DFT results

RhZnScO4 (space group Imma)
functional: HSE06
calculated maximum bandgap in the neighbourhood of the Fermi energy: 2.642 eV
calculated energy gap between occupied and unoccupied states: 2.642 eV

AgY2NaSe4 (space group P2/m)
functional: HSE12s
calculated maximum bandgap in the neighbourhood of the Fermi energy: 2.589 eV
calculated energy gap between occupied and unoccupied states: 2.589 eV

Fr2ScInCl6 (space group Fm-3m)
functional: DD-r2SCANH
calculated maximum bandgap in the neighbourhood of the Fermi energy: 4.864 eV
calculated energy gap between occupied and unoccupied states: 4.864 eV

Sr2SnO4 (space group Cmce), Bi substituting for Sn, 1 in 4
functional: HSE06
calculated maximum bandgap in the neighbourhood of the Fermi energy: 2.026 eV
calculated energy gap between occupied and unoccupied states: 0.953 eV
cell spin magnetic moment: 1 μ_B
maximum spin magnetic moment on a single atom: 0.206 μ_B
measured: undoped Sr2SnO4 (Cmce): optical gap 4.6 eV (roughly, at an unstated temperature, by optical absorption)

AgBC4N4 (silver tetracyanoborate) (space group P-43m), point defect Pd_{Ag}, site fraction 1/4
functional: DD-r2SCANH
calculated maximum bandgap in the neighbourhood of the Fermi energy: 7.003 eV
calculated energy gap between occupied and unoccupied states: 7.003 eV
cell spin magnetic moment: 1 μ_B
maximum spin magnetic moment on a single atom: 0.831 μ_B

Al2Cu2STe3 (space group C2)
functional: PBEsol
calculated maximum bandgap in the neighbourhood of the Fermi energy: 0.991 eV
calculated energy gap between occupied and unoccupied states: 0.991 eV

lanthanum stannate pyrochlore, point defect Fe_{Sn}, site fraction 1/8
functional: PBEsol
remark: doubtful: the cell isn't fully relaxed
calculated maximum bandgap in the neighbourhood of the Fermi energy: 1.181 eV
calculated energy gap between occupied and unoccupied states: 0.000 eV
measured: undoped La2Sn2O7 (pyrochlore, Fd-3m): band gap 4.3 eV

In5Al3N8 (space group Pm), neutral In vacancy (site 2 of 4), 32-atom cell
functional: HSE06
calculated maximum bandgap in the neighbourhood of the Fermi energy: 1.158 eV
calculated energy gap between occupied and unoccupied states: 1.158 eV
cell spin magnetic moment: 3 μ_B
maximum spin magnetic moment on a single atom: 0.660 μ_B